| Crystal | Symmetry | System | Functional | Remark | Result | experiment |
|---|---|---|---|---|---|---|
| Cd4 Mg2 Se3 Te3 | No. 8 | indium replacing magnesium (next to 3 Se and 1 Te), sublattice concentration 1/6 | DFT-HSE06 | - | computed widest band gap in the vicinity of the Fermi level 1.020 eV; computed electronic gap between occupied and empty levels 0.000 eV | - |
| NaYO2 | C2/c | neutral H interstitial, 32-atom cell | DFT-r2SCAN | - | computed widest band gap in the vicinity of the Fermi level 3.812 eV; computed electronic gap between occupied and empty levels 0.743 eV | - |
| B-niobium(V) oxide | No. 15 | germanium replacing oxygen (next to 3 Nb), sublattice concentration 1/20 | revTPSS | - | computed widest band gap in the vicinity of the Fermi level 1.900 eV; computed electronic gap between occupied and empty levels 0.374 eV | Nb2O5 (phase not stated): band gap = 3.4 eV (n-type) |
| Cd5Hg3Se6Te2 | P1 | neutral Hg vacancy (next to 4 Se), 32-atom cell | DFT-HSE06 | - | computed widest band gap in the vicinity of the Fermi level 0.968 eV; computed electronic gap between occupied and empty levels 0.000 eV | - |
| CaSc2SiN4 | Cmcm | - | DFT-HSE06 | - | computed widest band gap in the vicinity of the Fermi level 2.192 eV; computed electronic gap between occupied and empty levels 2.192 eV | - |
| Al8 As5 P1 Sb2 | No. 6 | neutral phosphorus on the arsenic site (site 5 of 5), 48-atom supercell | r²SCAN0 | - | computed widest band gap in the vicinity of the Fermi level 2.402 eV; computed electronic gap between occupied and empty levels 2.402 eV | - |
| Br6 Na1 Rb2 Sc1 | No. 87 | - | r²SCAN+rVV10 | - | computed widest band gap in the vicinity of the Fermi level 3.651 eV; computed electronic gap between occupied and empty levels 3.651 eV | - |
| Zr2I5Cl | Amm2 | - | HSE06+D3(BJ) | doubtful | computed widest band gap in the vicinity of the Fermi level 0.773 eV | - |
| Al1 As7 Ga7 Sb1 | No. 160 | - | CAM-B3LYP | - | computed widest band gap in the vicinity of the Fermi level 3.184 eV; computed electronic gap between occupied and empty levels 3.184 eV | - |
| Ga4 In2 P5 Sb1 | No. 8 | - | DFT-HSE06 | - | computed widest band gap in the vicinity of the Fermi level 1.204 eV; computed electronic gap between occupied and empty levels 1.204 eV | - |
| Sb5 Sc1 Se3 Te6 | No. 1 | neutral vacancy on the tellurium sublattice (site 1 of 6), 30-atom supercell | evGW0@r²SCAN | - | computed widest band gap in the vicinity of the Fermi level 0.858 eV; computed electronic gap between occupied and empty levels 0.858 eV | - |
| Mg1 Pb1 Se6 Sn4 | No. 10 | neutral oxygen interstitial, 24-atom supercell | r²SCANh | - | computed widest band gap in the vicinity of the Fermi level 0.242 eV; computed electronic gap between occupied and empty levels 0.242 eV | - |
| ZnS | P3m1 | As substituting for S (site 7 of 8), 1 in 24 | DFT-HSE06 | - | computed widest band gap in the vicinity of the Fermi level 2.636 eV; computed electronic gap between occupied and empty levels 0.000 eV | undoped ZnS (sphalerite, F-43m): band gap = 3.6 eV (at Γ) |
| Ba2 Mn1 O6 U1 | No. 225 | - | r²SCAN0 | doubtful | computed widest band gap in the vicinity of the Fermi level 2.700 eV | - |
| Ga1 O2 P1 S2 | No. 1 | arsenic replacing phosphorus, sublattice concentration 1/6 | HISS | - | computed widest band gap in the vicinity of the Fermi level 4.535 eV; computed electronic gap between occupied and empty levels 4.535 eV | - |
| Cs4 Fe2 O5 | No. 15 | - | HISS | not the ground state | computed widest band gap in the vicinity of the Fermi level 3.681 eV; computed electronic gap between occupied and empty levels 3.681 eV; highest spin moment of any atom 3.930 μB | - |
| bridgmanite (magnesium metasilicate) | - | arsenic replacing magnesium, sublattice concentration 1/8 | HISS | doubtful | computed widest band gap in the vicinity of the Fermi level 3.094 eV | undoped MgSiO3 (enstatite, Pbca): band gap = 8.8 eV (300 K, normal-incidence specular reflectance) |
| LiNbO3 (lithium niobate) | No. 6 | rhenium replacing niobium, sublattice concentration 1/6 | DFT-HSE06 | - | computed widest band gap in the vicinity of the Fermi level 2.034 eV; computed electronic gap between occupied and empty levels 1.527 eV | undoped LiNbO3 (R3c): band gap = 4.0 eV (approximate value) |
| Ag1 Cl6 Li2 Mn1 | No. 1 | selenium replacing chlorine (site 5 of 6), doped with 16.7% selenium | AM05+U | doubtful: the moment doesn't fit the electron count, so bands are partly filled on this k-mesh | computed widest band gap in the vicinity of the Fermi level 2.000 eV; computed electronic gap between occupied and empty levels 0.000 eV | - |
| LiSr2CuO4 | P4/mmm | neutral Cu vacancy, 32-atom cell | PBE0-1/3 | doubtful | computed widest band gap in the vicinity of the Fermi level 2.098 eV | - |
| AgAlO2 (silver aluminate) | No. 194 | - | rev-vdW-DF2 | - | computed widest band gap in the vicinity of the Fermi level 1.526 eV; computed electronic gap between occupied and empty levels 1.526 eV | AgAlO2 (Pna21): band gap = 2.83 eV |
| Al1 B3 N4 | No. 215 | neutral vacancy on the nitrogen sublattice, 64-atom supercell | RS-DDH | - | computed widest band gap in the vicinity of the Fermi level 2.617 eV; computed electronic gap between occupied and empty levels 0.000 eV; total spin magnetic moment of the cell 1 μB; highest spin moment of any atom 0.127 μB | - |
| Cs1 F6 H1 Pt1 | No. 5 | gallium replacing platinum, sublattice concentration 1/4 | DFT-r2SCAN | - | computed widest band gap in the vicinity of the Fermi level 2.815 eV; computed electronic gap between occupied and empty levels 0.000 eV | - |
| ZrS2 (zirconium disulfide) | No. 186 | chlorine replacing sulfur (site 1 of 2), sublattice concentration 1/16 | PBE0 | doubtful: the k-mesh, or the interpolation on it, may be too coarse | computed widest band gap in the vicinity of the Fermi level 1.686 eV; total spin magnetic moment of the cell 0.500 μB; highest spin moment of any atom 0.080 μB | undoped ZrS2 (P-3m1): band gap = 1.82 eV |